Simulation summary

MnCoN2 [P-4m2], 2 + 2 superlattice
functional: DFT (PBEsol)
mean atomic volume: 9.3 Å³ per atom

dinickel boride (Ni<sub>2</sub>B) [I4/mcm]
functional: DFT (PBEsol)
mean atomic volume: 8.5 Å³ per atom
measured: volume 8.82 Å³/atom (diffraction)

rock-salt ZrC [Fm-3m]
functional: rev-vdW-DF2
mean atomic volume: 12.9 Å³ per atom
measured: volume 12.98 Å³/atom (298 K, diffraction)

Y2Cr2In [Cmmm]
functional: PET-OMat-S (machine-learned potential)
remark: doubtful: it relaxed to a cell whose proportions differ from the given one's by over 8%
mean atomic volume: 23.0 Å³ per atom

BaF<sub>2</sub>PbSb<sub>2</sub>Zn<sub>2</sub> [P4mm], periodic 1/1 multilayer
functional: DFT (PBEsol)
mean atomic volume: 22.4 Å³ per atom

AuSF [C2/m]
functional: r2SCAN+D3(BJ)-ATM
mean atomic volume: 18.3 Å³ per atom

AgAl<sub>2</sub>CuSe<sub>2</sub>Te<sub>2</sub> [C2]
functional: HSE06 hybrid DFT
mean atomic volume: 26.2 Å³ per atom

Ta-Al compound TaAl<sub>2</sub> [Pnma]
functional: PET-OMat-S (machine-learned potential)
mean atomic volume: 16.3 Å³ per atom

VPt [P4/mmm]
functional: TM
mean atomic volume: 13.9 Å³ per atom
measured: volume 14.08 Å³/atom (diffraction)

Ba-Sr-Bi compound Ba<sub>2</sub>SrBi<sub>2</sub> [P-3m1]
functional: PET-OMat-S (machine-learned potential)
mean atomic volume: 46.1 Å³ per atom

Hf-V compound Hf<sub>4</sub>V [C2/m]
functional: MACE-MPA-0 (machine-learned potential)
mean atomic volume: 20.6 Å³ per atom

mercury zinc sulfide HgZnS<sub>2</sub> [Cm]
functional: Stillinger-Weber (force field)
mean atomic volume: 22.3 Å³ per atom

Rh-Al-Ga compound Rh<sub>2</sub>AlGa [P-3m1], periodic 3/3 multilayer
functional: r2SCAN meta-GGA
mean atomic volume: 13.4 Å³ per atom

Ag2ScAlO4 [P2/c], 2 + 2 superlattice
functional: r2SCAN meta-GGA
mean atomic volume: 12.3 Å³ per atom

AlCu<sub>3</sub>GaHf<sub>2</sub>Ni [P3m1], periodic 3/3 multilayer
functional: DFT (PBEsol)
mean atomic volume: 14.6 Å³ per atom

thallium copper oxide TlCuO<sub>2</sub> [P6<sub>3</sub>/mmc]
functional: DFT (PBEsol)
mean atomic volume: 15.3 Å³ per atom